- Ge5Te6 (C2/m), (110)-oriented surface, 11.6 Å thick film: r2SCAN avg. NN distance r_NN 2.684 Å, z_max − z_min of the slab's atomic positions 11.57 Å, minimum interatomic distance 2.569 Å
- copper germanium sulphide (Fdd2), Se replacing S (site 1 of 3), 1 in every 12 substituted: HSE06 calculated largest energy gap near the Fermi level 0.986 eV, calculated gap between the highest occupied and lowest unoccupied levels 0.986 eV [observed: undoped Cu2GeS3 (Cc): band gap = 1.59 eV (exciton photoluminescence)]
- zinc aluminum selenide (I-42m), (101)-oriented surface, 4.9 Å thick film: r2SCAN conduction band minimum below the vacuum level 4.74 eV
- Hf3Sn2Se5Te5 (P1), neutral Te vacancy (site 3 of 5), 30-atom cell, from the pure elements: MACE-MPA-0 (machine-learned potential) (remark: doubtful: it includes the strain energy of another functional's geometry) E_form 1.79 eV
- Ag2Cr2SnS6 (C2/m), (010)-oriented surface, 10.7 Å thick film: PBEsol maximum local spin moment 2.808 μ_B
- Na2GeSe3 (P21/c), P substituting for Se (site 2 of 3), 1 in 12: HSE06 a-axis length 7.154 Å, lattice parameter b 16.27 Å, c-axis length 6.080 Å, mean distance between the dopant and the closest atom 2.255 Å, change in average atomic volume -0.423 %
- MgPt2Pd8 (P-1), neutral Pd vacancy (site 4 of 4), 33-atom host supercell: r2SCAN mean density of states in a window of roughly ±0.4 eV centred on E_F 1.219 states/eV per atom
- Cd3S2O (Cc): HSE06 calculated band-gap energy 1.60 eV
- In2STe2 (Imm2), (100)-oriented surface, 4.4 Å thick film: PBEsol conduction band minimum below the vacuum level 4.29 eV
- In6Al2PtO8 (Fm-3m): PBEsol (remark: doubtful) hole eff. mass (directional harmonic avg.) 1.720 mₑ
- In3Bi3Te2Se4 (P1): PBEsol bulk elastic modulus 30 GPa
- ScAuSn (P-62m): PBEsol calculated band-gap energy 0.00 eV
- Cd3Tl2Sb3 (P-1), P replacing Sb (next to 3 Cd and 1 Sb), 1 in every 12 substituted: PBEsol a-axis length 4.862 Å, lattice parameter b 8.885 Å, c-axis length 11.73 Å, average bond length at the dopant site (4 nearest neighbors) 2.571 Å, change in average atomic volume -1.936 %
- ScFe2Al4 (I4/mmm), Ge replacing Al, 1 in every 16 substituted: r²SCAN+rVV10 (remark: doubtful: it includes the strain energy of another functional's geometry) energy of substitution 0.17 eV
- gamma-gallium monoselenide, In replacing Se (site 2 of 2), 1 in every 14 substituted: r²SCAN+D3(BJ) a-axis length 3.816 Å, c-axis length 23.40 Å, average bond length at the dopant site (3 nearest neighbors) 2.605 Å, change in average atomic volume 0.237 %
- ScCoNiGe2 (I-4m2), (100) surface, 5.7 Å film: r2SCAN total magnetic moment per atom 0.07 μB per atom